Simulation summary

Formula & Space group & Case & Functional & Volume [Å³ per atom] & observed \\
\hline
tetragonal AgCuAu₂Sc₂ & I4/mmm, No. 139 & - & HISS & 17.7 & - \\
tetragonal AlTi₄Mg₃ & P4/mmm, No. 123 & - & mBEEF & 17.8 & - \\
orthorhombic AlV & Cmmm, No. 65 & - & r²SCAN+D3(BJ)-ATM & 13.9 & - \\
tetragonal AgTiHf₂ & P4/mmm, No. 123 & - & LDA & 18.2 & - \\
Sc3C2 & P-3m1 & at 15 GPa & r²SCAN+rVV10 & 13.2 & - \\
Ba6SrCa2Zn3 & Cmm2 & +3% biaxial strain in the (001) plane & HSE06 & 47.8 & - \\
rhombohedral Zn₅Mg₂Te₇ & R3m, No. 160 & - & PET-OMat-S (machine-learned potential) & 31.0 & - \\
tetragonal ZnFeY₂C & P4/mmm, No. 123 & +1.2% axial strain in the [110] direction & PET-OMat-S (machine-learned potential) & 18.1 & - \\
orthorhombic MoW₂NbC₄ & Cmm2, No. 35 & - & HSE06 & 10.5 & - \\
hexagonal Zr₆Si₂P & P6̄2m, No. 189 & - & r2SCAN & 19.4 & - \\
β-TaNO & P21/c & - & PET-MAD-S 1.6 (machine-learned potential) & 10.7 & volume 10.66 Å³/atom (diffraction) \\
trigonal Hf₆N₂O & P3̄1m, No. 162 & - & HISS & 15.3 & - \\
BaSr4Ca & P4/mmm & - & HSE06 & 56.2 & - \\
orthorhombic Pb₂SeTe & Pmm2, No. 25 & - & WC & 31.1 & - \\
trigonal TlSiS₃ & P3̄1m, No. 162 & - & r²SCAN+D4 & 22.8 & - \\
rhombohedral Al₄InN₂P₃ & R3m, No. 160 & +2% (101̄0) biaxial strain & SevenNet-l3i5 (machine-learned potential) & 17.8 & - \\
CsKNa2Te2 & P4mm & - & PET-OMat-S (machine-learned potential) & 39.0 & - \\
Cu2InGaTe4 & I-42m & +1% biaxial strain in the (001) plane & PET-MAD-S 1.6 (machine-learned potential) & 29.0 & - \\
triclinic InZn₃AgSe₅ & P1, No. 1 & - & MACE-MPA-0 (machine-learned potential) & 25.8 & - \\
Ru3RhAu4 & C222 & - & PBEsol & 15.1 & - \\
LiCaRuGa3 & R3m & +0.75% biaxial strain in the (0001) plane & HSE06 & 17.8 & - \\
rhombohedral SnCdRbKCl₆ & R3, No. 146 & - & r2SCAN & 30.0 & - \\
tetragonal CuBaGe₃ & I4mm, No. 107 & - & HSE12 & 21.2 & - \\
rhombohedral AuPt₂Ba₃As₃ & R32, No. 155 & - & HSE06 & 26.5 & - \\